{"compound": "Na2SnGeCl6", "space_group": "R3", "method": "DFT-r2SCAN", "static dielectric constant": 5.3}
{"compound": "Lu3AsS2", "space_group": "P-3m1", "method": "DFT-r2SCAN", "formation energy [eV atom⁻¹]": -1.99}
{"compound": "Ca2Rh3Sb", "space_group": "R-3m, no. 166", "system": "fixed Ca2Rh3As cell", "method": "DFT-r2SCAN", "mean NN distance [Å]": 2.679, "average distance from the Sb site to its 6 nearest neighbors [Å]": 2.548}
{"compound": "3R-MoSe2", "space_group": "R3m", "system": "-3% uniaxial strain along [11-20]", "method": "PBEsol+DMFT", "calculated VBM–CBM gap [eV]": 1.04, "measured": "MoSe2 (3-layer polytype, R3m): optical gap = 1.4 eV (nanostructure, 2 layers, 4 K, photoluminescence)"}